Simulation summary

According to vdW-DF-C09, HfPdS4 in P2/m has a calculated band gap of 0.00 eV.
At the DFT-PBE level, C1 Ca1 O3 in Pnma (+2% biaxial strain parallel to (010), zero out-of-plane strain) shows a calculated band gap of 4.67 eV.
According to HSE06@PBE, SnGe3Se2S2 in Pm (+3% biaxial strain in the (001) plane, other dimensions held) has a calculated band gap of 1.60 eV.
Experimentally, LiMgBi (F-43m) has a band gap of 0.4 eV (antifluorite type). According to DFT (LDA), half-Heusler LiMgBi has a calculated band gap of 0.65 eV.
At the DFT-PBE level, Mo1 Si6 W2 in C222 (-1.5% [001] uniaxial strain) shows a calculated band gap of 0.00 eV.
At the HSE06@PBE level, Hf1 O6 Sn1 Sr2 in P4/mmm (at p = 4 GPa) shows a calculated band gap of 4.80 eV.
According to DFT-PBE, Ge1 O4 Si1 in Cc (-1.6% (001) biaxial strain) has a calculated band gap of 4.37 eV.
At the DFT-r2SCAN level, Ca1 Pb2 in P63/mmc (-3% (0001) biaxial strain) shows a calculated band gap of 0.00 eV.
According to optB86b-vdW, Cu7 In1 O4 in C2/m has a calculated band gap of 0.55 eV.
According to HSE06@PBE, Al1 Ga2 In1 O6 in R3 (-2.25% strain along the [1-100] axis, no transverse cell relaxation) has a calculated band gap of 4.83 eV.
At the HSE06@PBE level, Cd1 Mg1 S1 Te1 in R3m (+1% (10-10) biaxial strain) shows a calculated band gap of 1.33 eV.
At the GFN1-xTB (tight binding) level, C1 N4 Si2 in Aea2 (+3.6% biaxial strain parallel to (001), zero out-of-plane strain) shows a calculated band gap of 3.60 eV.
According to GLLB-SC, a nanosheet of Mo4 S6 Se1 Te1 (+3% in-plane biaxial strain) has a calculated band gap of 1.58 eV.
According to DFT-r2SCAN, Fe3Cu4In in Pmmm (on the lattice of Fe3Rh4In) has a calculated band gap of 0.00 eV.
At the optB88-vdW level, Cd1 Rb1 Sb1 in P4/nmm shows a calculated band gap of 0.00 eV.
In the lab, TiO2 (Pbcn) shows a band gap of 3.18 eV (powder, nanostructure, valence-loss EELS and UV-VIS diffuse reflectance). According to LAK, columbite TiO2 has a calculated band gap of 3.27 eV.